Calculated properties

Task: estimate the r2SCAN+U result for pyrochlore nickel(III) fluoride.
Answer: mean atomic volume 15 Å³ per atom

Q: What does r²SCAN give for monoclinic CrH₇Nb (#15)?
A: The maximum atomic magnetic moment μ_max is 2.62 Bohr magnetons, the μ_0M_s is 0.00 T and the ferromagnetic stabilization energy relative to the lowest competing magnetic order is -38 meV per magnetic atom.

Task: estimate the AFQMC on cohesion (with the RPA's size correction) result for rhombohedral calcium carbodiimide (#166).
Answer: atomisation energy per atom calculated with AFQMC 5.71 eV per atom and correlation share of E_coh 36 %

Task: estimate the GGA-PBE result for PdRuF8 (Imm2).
Answer: formation energy per atom -1.5 eV per atom

Task: estimate the r²SCAN result for hexagonal CeCuGe (#194).
Answer: calculated density 7.22 g/cm³, E_compound − E_competing phases -65 meV per atom, E_coh 4.61 eV per atom and electronic density of states at the Fermi level N(E_F) 0.29 per eV per atom

Task: estimate the r²SCAN result for monoclinic AlBePt₂ (#4).
Answer: formation energy per atom -0.8 eV per atom

Task: estimate the r²SCAN result for tetragonal AlCoSi (#139).
Answer: bulk modulus B_0 155 GPa

Task: estimate the HSE result for monoclinic CsF₆FeNa₂ (#12).
Answer: HSE06 band gap reduction on ferromagnetic spin alignment 0.09 eV and HSE06 electronic gap with all magnetic moments aligned parallel 3.61 eV

Task: estimate the r2SCAN+rVV10 result for cubic Cs₂Se₆ThU (#225).
Answer: mean atomic volume 34 Å³ per atom

Task: estimate the r2SCAN+rVV10 result for tetragonal IrRhSn₂Ta₂ (#122).
Answer: calculated density 12.72 g/cm³, E_compound − E_competing phases -1 meV per atom and E_coh 6.74 eV per atom

Q: What does r²SCAN give for tetragonal NaO₄Ti₂ (#119)?
A: The formation energy per atom is -2.9 eV per atom.

Q: What does r2SCAN+U give for trigonal sodium hexachlorotitanate(IV) (#163)?
A: The mean atomic volume is 25 Å³ per atom.

Task: estimate the r²SCAN result for tetragonal AuO₆Sr₂Ta (#87).
Answer: net magnetic moment μ 0.0 μ_B/atom

Task: estimate the r2SCAN+U result for trigonal Be₂FeO₈P₂ (#147).
Answer: mean atomic volume 10 Å³ per atom

Task: estimate the r²SCAN result for Na2PdGeO4 (P4/nmm) (no spin).
Answer: bulk modulus B_0 88 GPa

Q: What does r2SCAN+D4 give for Bi11Sb (Cm)?
A: The formation energy per atom is 0.0 eV per atom.

Task: estimate the r2SCAN+rVV10 result for cubic Cs₂I₆Th (#225).
Answer: calculated density 4.91 g/cm³, E_compound − E_competing phases -60 meV per atom and E_coh 3.49 eV per atom

Task: estimate the r²SCAN result for tetragonal Al₂F₇Rb (#123).
Answer: formation energy per atom -3.7 eV per atom

Q: What does r2SCAN+rVV10 give for tetragonal Cu₂I₄Zn (#82)?
A: The computed electronic band gap is 2.0 eV.
As measured, Cu2I4Zn (I-42m) has a band gap of 3.1 eV (film, optical absorption).

Q: What does RPBE give for Cs2PdBr3Cl (Amm2) (compare: mixture)?
A: The volume calculated with the RPBE functional is 48.48 Å³ per atom and the RPBE enthalpy of formation ΔH_f at 0 K is -1.282 eV per atom.

Task: estimate the an independent-particle absorption spectrum (r2SCAN, shifted to HSE06's gap) result for cubic Cs₂F₆MoNa (#225) (gap: HSE06, wavelength: 589, thickness: 500).
Answer: V_d 79.5

Q: What does r²SCAN give for hexagonal Al₃NiRu₂U₃ (#189)?
A: The net magnetic moment μ is 0.0 μ_B/atom.

Q: What does GGA-PBE give for cubic magnesium fluosilicate (#225)?
A: The formation energy per atom is -3.3 eV per atom.

Q: What does r2SCAN+U+rVV10 give for monoclinic CoI₄K₂ (#4)?
A: The net magnetic moment μ is 0.0 μ_B/atom.